Computed values

Experimentally, YAu2In (Fm-3m) has a volume of 20.47 Å³/atom (diffraction). When Heusler YAu2In in Fm-3m is calculated with r2SCAN, the volume is 21.0 Å³/atom.

We ran r2SCAN on CaIrAs in Cmcm and found that its permittivity at 633 nm (ε1) is -5.6 and its permittivity at 633 nm (ε2) is 21.

We ran r2SCAN+rVV10 on Br₆CaKTl in P-31c, #163 and found that its calculated least direct gap is 2.16 eV and its calculated band gap with spin-orbit coupling is 2.06 eV.

We ran r2SCAN on ordered YIn₀.₈Ga₀.₂ in P4/mmm, #123 and found that its colour CIELAB (L*) is 82, its colour CIELAB (a*) is 1, its colour CIELAB (b*) is -2 and its colour CIELAB (C*) is 2.

We ran r2SCAN shifted to the HSE06 gap on NNaO in P2₁/c, #14 and found that its refractive index at long wavelengths is 1.66, its electronic permittivity is 2.76, its refractive index at 589 nm is 1.70, its birefringence at long wavelengths is 0.239, its birefringence at 589 nm is 0.267 and its Abbe number is 26.

We ran r2SCAN on F₂O₉Pb₂Ti₄ in C2/m, #12 and found that its bulk modulus is 130 GPa.

We ran r2SCAN on GaMg₄Sn₃ in Pmm2, #25 and found that its states at Fermi level with spin-orbit coupling is 0.35 per eV per atom.

We ran r2SCAN+rVV10 on I₄Tl₂Zn in P2₁, #4 and found that its mean Bader charge (Tl) is 0.62 e, its mean Bader charge (Zn) is 0.80 e and its mean Bader charge (I) is -0.51 e.

We ran r2SCAN on Ba3Zn2Ga3 in C2/m and found that its width of hyperbolic range is 0.00 eV and its mean interband ε2 from 800 to 2500 nm is 33.

When Li3TlZn4F12 in Im-3 is calculated with r2SCAN, the electron density of states mass is 3.3 m_e, the effective density of conduction states at 300 K is 1.5e+20 per cm³, the distance to the next conduction band is 1.76 eV, the hole mass is 3.3 m_e, the hole density of states mass is 4.7 m_e and the effective density of valence states at 300 K is 2.5e+20 per cm³.

When GaIrNbNi in I-4m2, #119 is calculated with r2SCAN, the permittivity at 633 nm (ε1) is 7.6 and the permittivity at 633 nm (ε2) is 32.

When FeRhTi₂ in Fm-3m, #225 is calculated with r2SCAN, the bulk modulus is 169 GPa.

We ran r2SCAN+U on CaCoO₇P₂ in P-1, #2 and found that its bulk over shear modulus is 1.88, its longitudinal sound speed is 6.10 km/s, its transverse sound speed is 3.40 km/s, its mean sound speed is 3.79 km/s, its Debye temperature is 501 K and its minimum lattice thermal conductivity is 1.4 W/(m K).

We ran r2SCAN+U+rVV10 on Cl₆Cu₂Fe in Ima2, #46 and found that its nearest neighbours (Cu–Cl) is 2.17 Å and its nearest neighbours (Fe–Cl) is 2.22 Å.

We ran r2SCAN on RuSn₄ in I4/mmm, #139 and found that its colour CIELAB (L*) is 75, its colour CIELAB (a*) is 2, its colour CIELAB (b*) is -4 and its colour CIELAB (C*) is 4.

When Al₅CaPt₃ in Cmcm, #63 is calculated with r2SCAN, the mean Bader charge (Ca) is 1.51 e, the mean Bader charge (Pt) is -3.66 e and the mean Bader charge (Al) is 1.89 e.

We ran r2SCAN on CdNi₄Tm in F-43m, #216 and found that its formation energy is -0.36 eV/atom.

We ran r2SCAN shifted to the HSE06 gap on BaO₇Te₃ in P2₁/c, #14 and found that its refractive index at long wavelengths is 2.04, its electronic permittivity is 4.18, its refractive index at 589 nm is 2.10, its birefringence at long wavelengths is 0.097, its birefringence at 589 nm is 0.109 and its Abbe number is 25.

When Br₇In₃Pa in Cm, #8 is calculated with r2SCAN+rVV10, the distance to the next valence band of its spin is 0.84 eV and the distance to the valence top of the other spin is 0.85 eV.

When KAgPtF6 in P-31c is calculated with r2SCAN, the field gradient Vzz (K) is 1.62 ×10²¹ V/m², the field gradient's asymmetry (K) is 0.00, the quadrupole coupling size (K) is 2.36 MHz, the highest NQR line (K) is 1.18 MHz, the field gradient Vzz (Ag) is 5.97 ×10²¹ V/m² and the field gradient's asymmetry (Ag) is 0.00.

When C₂₆H₃₂Cd₂N₆O₁₂ in P-1, #2 is calculated with r2SCAN+rVV10, the bulk over shear modulus is 2.19, the longitudinal sound speed is 3.86 km/s, the transverse sound speed is 2.06 km/s, the mean sound speed is 2.30 km/s, the Debye temperature is 327 K and the minimum lattice thermal conductivity is 1.0 W/(m K).

When ScIr4Zn8 in I4/mmm is calculated with r2SCAN, the unscreened plasma energy of free electrons is 5.29 eV, the least unscreened plasma energy over polarisations is 4.60 eV, the lowest plasmon is 13.76 eV, the plasmonic quality −ε1/ε2 at 633 nm is 0.41, the sunlight absorbed by an opaque piece is 39 % and the daylight through a 10 nm film is 45 %.

When Li₄O₆RhSn in C2, #5 is calculated with r2SCAN, the field gradient Vzz (Rh) is -18.8 ×10²¹ V/m², the field gradient's asymmetry (Rh) is 0.01, the field gradient Vzz (Sn) is 4.12 ×10²¹ V/m² and the field gradient's asymmetry (Sn) is 0.08.

We ran r2SCAN on FePd₄W in P4/mmm, #123 and found that its resistivity times mean free path along worst axis is 53.4 ×10⁻¹⁶ Ω m².